2H-MoSe$_{2}$ (space group P6$_{3}$/mmc); rev-vdW-DF2; lattice constant a: 3.303 Å; lattice constant c: 13.02 Å [experiment: a = 3.29, c = 12.9 Å (hexagonal, 298 K)]
zinc blende GaP, (110)-oriented surface, 9.6 Å film; HSE06@PBE; calculated band gap: 1.59 eV [experiment: bulk GaP (zinc blende, F-43m): band gap = 2.26 eV (indirect)]
4H-Au (space group P6$_{3}$/mmc), (0001)-oriented surface, 12.0 Å film; RPBE; work function: 5.05 eV [experiment: Au (Fm-3m): work function = 5.1 eV (approximate)]
Ti$_{5}$ZrN$_{6}$ (space group C2/m), (100)-oriented surface, 19.2 Å film; DFT (PBEsol); calculated band gap: 0.00 eV
Ga2AlPAs2 (space group Imm2), (010) surface, 4.0 Å film; HSE06@PBE; calculated smallest direct gap: 2.526 eV
ordered ZnS$_{0.5}$Se$_{0.5}$ (space group R3m), (11$\bar{2}$0)-oriented surface, 4.0 Å film; revPBE+D3(BJ) (remark: doubtful: it includes the strain energy of another functional's geometry); surface energy: 0.58 J/m²
ordered HgSe$_{0.25}$S$_{0.75}$ (space group P$\bar{4}$3m); Stillinger-Weber (force field); volume: 25.8 Å³ per atom
MnNb (space group Cmmm), (010)-oriented surface, 13.4 Å film; DFT (PBEsol); work function: 4.50 eV
zinc blende AlAs, (110)-oriented surface, 14.1 Å film; r2SCAN meta-GGA; calculated smallest direct gap: 1.693 eV [experiment: bulk AlAs (F-43m): smallest direct gap = 3.13 eV (Gamma-Gamma)]
SnSi2 (space group Cm); PBE+D3(BJ); volume: 24.6 Å³ per atom
Ti$_{2}$PbSrO$_{6}$ (space group Fm$\bar{3}$m); SevenNet-0 (machine-learned potential); elastic Debye temperature: 536.4 K
FeB$_{4}$ (space group Pnnm), (001)-oriented surface, 9.0 Å film; DFT (PBE) (remark: doubtful); calculated band gap: 0.00 eV [experiment: bulk FeB4 (Pnnm): band gap = 0 eV (a metal, no gap)]